HSE06 hybrid DFT predicts that Bi2S3 (P31c) (+1.6% biaxial strain in the (0001) plane) has a volume of 27.6 Å^3/atom. In the lab, unstrained Bi2S3 (Pnma) shows a volume of 25.11 Å³/atom (diffraction).

DFT-LDA gives tetragonal Al4TaC5 (I4/m, No. 87) a computed band-gap energy of 0.00 eV.

DFT (PBEsol) gives rhombohedral Tl4MnSnF12 (R-3m, No. 166) (4 GPa) a largest atomic spin magnetic moment of 2.640 μB.

HSE06+D3(BJ) predicts that monoclinic C6N4 (P21/c, No. 14) (+1.6% biaxial strain parallel to (010)) has a computed band-gap energy of 3.03 eV.

r2SCAN meta-GGA gives MoRh5 (Cmmm) a Debye temperature from elastic constants of 497.4 K.

DFT-LDA predicts that monoclinic PbS2O8 (C2/m, No. 12) has a formation enthalpy of -1.39 eV atom⁻¹.

r2SCAN+SOC predicts that trigonal LuAgMo2O8 (P-3m1, No. 164) has a computed smallest direct gap of 3.447 eV. In the lab, LuAgMo2O8 (scheelite-type, I41/a) shows a band gap of 3.08 eV.

PET-OMat-S (machine-learned potential) predicts that orthorhombic Mn2Co2PdPt5Ni6 (Fmm2, No. 42) has a volume of 13.1 Å^3/atom.

HSE06 hybrid DFT gives monoclinic Rb2Ag2HfTe4 (C2/m, No. 12) a computed band-gap energy of 0.48 eV.

DFT (PBEsol) predicts that K3TeO4F (P-43m) has an electron effective mass m* of 0.79 m0.

r2SCAN meta-GGA gives monoclinic SiSe2 (P21/c, No. 14) a crystallographic density D_x of 3.854 g cm⁻³, an average nearest-neighbor distance ⟨d_NN⟩ of 2.289 Å, a unit-cell parameter a of 7.845 Å, a b-axis length of 8.001 Å, a cell parameter along the c axis of 15.69 Å and a conventional-cell β of 102.4 deg. When SiSe2 (phase not stated) is measured, the density is 3.665 g/cm³.

AM05 predicts that Zr2Si3Ge (Amm2) has a mean density of states in a window of roughly ±0.2 eV centred on E_F of 0.251 states/eV per atom.

r2SCAN meta-GGA gives rhombohedral GdSiO (R-3m, No. 166) a formation enthalpy of -2.32 eV atom⁻¹.

DFT (PBEsol) predicts that triclinic Ta3NbRu2 (P1, No. 1) has a computed band-gap energy of 0.00 eV.

SevenNet-l3i5 (machine-learned potential) predicts that SrSbAsO6 (P312) has a volume of 14.0 Å^3/atom.

DFT (PBEsol) predicts that hexagonal BaSn3O4 (P-62c, No. 190) has a single-crystal elastic constant C13 of 21.19 GPa, a single-crystal elastic constant C33 of 128.8 GPa, a single-crystal elastic constant C44 of 32.36 GPa, a Hill-averaged Poisson ratio of 0.276, a polycrystalline longitudinal sound velocity of 3.409 km s⁻¹ and a v_t (polycrystal) of 1.895 km s⁻¹.

PET-OMat-S (machine-learned potential) predicts that rhombohedral Lu3HfZn2Al6 (R3m, No. 160) (remark: without LO-TO splitting) has a highest optical phonon frequency at Γ of 412 1/cm.

HSE06 hybrid DFT predicts that monoclinic InNbP2O8 (C2/m, No. 12) (9 GPa) has a computed band-gap energy of 1.26 eV.

DFT (PBEsol) gives trigonal Ba3Mg2Cu2As4 (P-3m1, No. 164) a median energy of optical transitions of 2.881 eV.

r2SCAN meta-GGA predicts that Ti3Au2In (P4/mmm) (remark: doubtful) has a net magnetization of 0.45 μ_B/atom.

HSE06 hybrid DFT gives orthorhombic Nb11Cr (Cmmm, No. 65) a volume of 17.3 Å^3/atom.

r2SCAN meta-GGA gives RhAg2Cu3 (P3m1) a mean density of states in a window of roughly ±0.2 eV centred on E_F of 0.599 states/eV per atom.

GW (G₀W₀@r2SCAN) predicts that a sheet of PbFI (+2% uniaxial strain in its plane, at right angles to a shortest lattice vector) has a computed band-gap energy of 3.94 eV.

GFN1-xTB (tight binding) gives MoSe2 (P-6m2) (at 1 GPa) (remark: doubtful: it relaxed to a cell whose proportions differ from the given one's by over 8%) a directionally averaged hole effective mass (harmonic mean) of 1.901 m0. In the lab, MoSe2 (P63/mmc) shows a hole mass of 0.6 m_e (monolayer, 80 K, micro-ARPES).

DFT (PBEsol) gives cubic ReCo2Si (Fm-3m, No. 225) a crystallographic density D_x of 11.80 g cm⁻³, an average nearest-neighbor distance ⟨d_NN⟩ of 2.476 Å, a unit-cell parameter a of 5.718 Å and a mean Re-site bond distance (CN = 8) of 2.476 Å.

EAM (force field) predicts that tetragonal Pt4NiCu5 (P4/mmm, No. 123) (+1% biaxial strain parallel to (001)) (remark: doubtful: it relaxed to a cell whose proportions differ from the given one's by over 8%) has an energy relative to the unstrained structure of 0.954 meV per atom and a mean in-plane stress σ_∥ (positive = tensile) of 1.182 GPa.

DFT (PBEsol) gives rhombohedral Pb5Se4Te (R3m, No. 160) a directionally averaged hole effective mass (harmonic mean) of 0.660 m0.

OFR2 predicts that rhombohedral ScYAsSb (R3m, No. 160) has a volume of 24.3 Å^3/atom.

HSE06 hybrid DFT predicts that NaNbO3 (Pm-3m) (at 2 GPa) has a lowest Γ-point phonon frequency excluding acoustic modes (imaginary reported as negative) of -190.4 1/cm.

TASK gives monoclinic Mo4WAl (C2/m, No. 12) (+2% biaxial strain parallel to (001)) a computed band-gap energy of 0.00 eV.

PET-OMat-S (machine-learned potential) gives monoclinic YMnOTe2 (C2/m, No. 12) a VRH shear modulus G of 21.95 GPa, an E_VRH of 57.88 GPa, a Hill-averaged Poisson ratio of 0.318, a polycrystalline longitudinal sound velocity of 3.654 km s⁻¹, a v_t (polycrystal) of 1.887 km s⁻¹ and a Debye temperature from elastic constants of 223.3 K.

MACE-MPA-0 (machine-learned potential) gives orthorhombic Mn3P (Cmcm, No. 63) (under uniaxial strain of -0.8% in the [010] direction) an energy relative to the unstrained structure of 0.534 meV per atom and a σ (uniaxial, tension positive) of -1.850 GPa.